{"formula": "GdOSn", "sg": "P4/nmm", "xc": "optB86b-vdW+U", "N(E) within ~0.2 eV of EF [states/eV per atom]": 0.205, "spin polarisation of the electronic states near the Fermi level [%]": 0.87, "max. atomic spin moment ms [μB]": 6.851}
{"formula": "Sc2CuAl3", "sg": "R-3m", "xc": "WC+SOC", "calculated Eg [eV]": 0.0}
{"formula": "CaO4Sr", "sg": "P2/c", "xc": "DFT-r2SCAN", "me* [m_0]": 1.14}
{"formula": "CaCdS4Zn2", "sg": "Amm2", "case": "+1.5% uniaxial strain along [100], other dimensions held", "xc": "DFT-r2SCAN", "strain energy Es [meV per atom]": 1.548, "uniaxial stress (tension positive) [GPa]": 1.385}
{"formula": "CHf3P2", "sg": "Immm", "xc": "DFT-r2SCAN", "volume [Å³/atom]": 16}
{"formula": "VSiC2", "sg": "R3m", "xc": "r2SCAN+SOC", "E_f [eV/atom]": 0.0}
{"formula": "Al3As2AuSe2", "sg": "P-4m2", "xc": "DFT-PBEsol", "directional harmonic mean hole mass ⟨1/mh*⟩⁻¹ [m_0]": 0.198}
{"formula": "Br2CaH4O2", "sg": "C2/m", "xc": "DFT-r2SCAN", "remark": "without LO-TO splitting", "highest-frequency Γ mode without LO–TO splitting [1/cm]": 3626}
{"formula": "AgAl2C2Cl8CuO2", "sg": "P1", "xc": "vdW-DF3-opt2", "calculated Eg [eV]": 3.6}
{"formula": "CaLaPrZn", "sg": "I4/mmm", "xc": "DFT-PBEsol", "max. atomic spin moment ms [μB]": 2.133, "N(E) within ~0.4 eV of EF [states/eV per atom]": 2.529, "spin polarisation of the electronic states near the Fermi level [%]": 58.51}
{"formula": "LaCuO3", "sg": "R-3c", "case": "-1.2% uniaxial strain along [0001]", "xc": "mBEEF", "volume [Å³/atom]": 12, "observed": "unstrained LaCuO3 (R-3c): volume = 11.54 Å³/atom (diffraction)"}
{"formula": "Ag3NbS2Te2", "sg": "C2", "xc": "DFT-r2SCAN", "remark": "doubtful", "me* [m_0]": 0.60}
{"formula": "Li2Na2SSe", "sg": "P4mm", "xc": "DFT-PBEsol", "static relative permittivity": 10}
{"formula": "O8PbSe2Tl2", "sg": "R-3m", "xc": "DFT-PBEsol", "remark": "without LO-TO splitting", "highest-frequency Γ mode without LO–TO splitting [1/cm]": 842}
{"formula": "MgSe3Te2Zn4", "sg": "R3m", "case": "-1% biaxial strain in the (0001) plane", "xc": "PET-OMat-S (machine-learned potential)", "volume [Å³/atom]": 26}
{"formula": "TiVGaAl", "sg": "Pmmm", "xc": "DFT-r2SCAN", "calculated Eg [eV]": 0.0}
{"formula": "α-GeTe", "case": "+3.6% shear strain between [11-20] and [1-100]", "xc": "DFT-r2SCAN", "softest optical mode frequency at q = 0 (negative if unstable) [1/cm]": 99.57, "average lattice thermal conductivity at room temperature [W m⁻¹ K⁻¹]": 3.310, "lattice thermal conductivity perpendicular to the c axis at room temperature [W m⁻¹ K⁻¹]": 4.071, "c-axis lattice thermal conductivity at room temperature [W m⁻¹ K⁻¹]": 1.787, "κl,avg (300 K, no isotope scattering) [W m⁻¹ K⁻¹]": 3.401, "observed": "unstrained GeTe (R3m): thermal conductivity = 1.75 W/(m K) (polycrystal, 295 K, less the electrons' part, laser flash), thermal conductivity = 5.9 W/(m K), thermal conductivity = 2.04 W/(m K) (lattice part)"}
{"formula": "rhombohedral graphite (C)", "case": "-1% uniaxial strain along [11-20]", "xc": "DFT (LDA)", "remark": "without LO-TO splitting", "highest-frequency Γ mode without LO–TO splitting [1/cm]": 1621, "observed": "unstrained C (diamond, Fd-3m): highest zone-centre phonon = 1332.3 cm⁻¹ (Raman)"}
{"formula": "Rh3Ta", "sg": "R-3m", "xc": "r2SCAN+SOC", "N(E) within ~0.4 eV of EF [states/eV per atom]": 0.548}
{"formula": "PdNiSi", "sg": "P4/nmm", "case": "on the lattice of PdNiGe", "xc": "BEEF-vdW", "N(E) within ~0.2 eV of EF [states/eV per atom]": 0.181}
{"formula": "Cu2InPd3", "sg": "P-3m1", "xc": "MACE-MPA-0 (machine-learned potential)", "Voigt–Reuss–Hill shear modulus [GPa]": 37.84, "Young's modulus E in the Hill approximation [GPa]": 102.8, "elastic stiffness constant C11 [GPa]": 161.1, "elastic stiffness constant C12 [GPa]": 83.35, "elastic stiffness constant C13 [GPa]": 100.8, "elastic stiffness constant C33 [GPa]": 212.7}
{"formula": "MgBe3O4", "sg": "Cm", "xc": "DFT-PBEsol", "me* [m_0]": 0.48}
{"formula": "In4O8Sn", "sg": "C2/m", "xc": "DFT-r2SCAN", "volume [Å³/atom]": 14}
{"formula": "As3BiLa6Sb2", "sg": "C2", "xc": "PET-OMat-S (machine-learned potential)", "Voigt–Reuss–Hill shear modulus [GPa]": 30.26, "Young's modulus E in the Hill approximation [GPa]": 76.53, "highest Γ-point phonon frequency of the simulation cell [1/cm]": 149.9, "energy of mixing ΔE_mix (reference states: La3SbAs2 and La3SbBi2, both in space group Immm) [meV per atom]": 9.713, "isotropic Poisson ratio (VRH)": 0.265, "vL (polycrystal) [km/s]": 3.841}